{"compound": "Rb2LiLaI6", "space_group": "I4/m", "method": "r²SCAN+rVV10", "volume per atom [Å^3/atom]": 42.3}
{"compound": "cubic AlIrMgLi", "space_group": "#216", "method": "r2SCAN", "volume per atom [Å^3/atom]": 14.3}
{"compound": "rhombohedral Sc2NH", "space_group": "#166", "method": "PBE", "volume per atom [Å^3/atom]": 11.8}
{"compound": "tetragonal SbB4As3O16", "space_group": "#81", "method": "r²SCAN+rVV10", "volume per atom [Å^3/atom]": 11.6}
{"compound": "CrF2", "space_group": "P21/c", "experiment": "volume 12.96 Å³/atom (diffraction)", "method": "r²SCAN+U", "volume per atom [Å^3/atom]": 13.1}
{"compound": "rhombohedral Al5Mg2Li4H5", "space_group": "#166", "method": "r²SCAN+rVV10", "volume per atom [Å^3/atom]": 11.9}
{"compound": "tetragonal GaAgSiTe4", "space_group": "#82", "method": "r²SCAN+rVV10", "volume per atom [Å^3/atom]": 31.0}
{"compound": "monoclinic V2BaO6", "space_group": "#12", "method": "r²SCAN+rVV10", "volume per atom [Å^3/atom]": 12.6}
{"compound": "monoclinic TaK3O4", "space_group": "#12", "method": "r²SCAN+rVV10", "volume per atom [Å^3/atom]": 15.9}
{"compound": "orthorhombic AuSr2N", "space_group": "#63", "experiment": "volume 23.61 Å³/atom (diffraction)", "method": "r2SCAN", "volume per atom [Å^3/atom]": 23.5}
{"compound": "triclinic CdZnS4C4N4", "space_group": "#1", "method": "r2SCAN", "volume per atom [Å^3/atom]": 23.6}
{"compound": "KCu8Se8", "space_group": "I4/mmm", "method": "r²SCAN+rVV10", "volume per atom [Å^3/atom]": 19.5}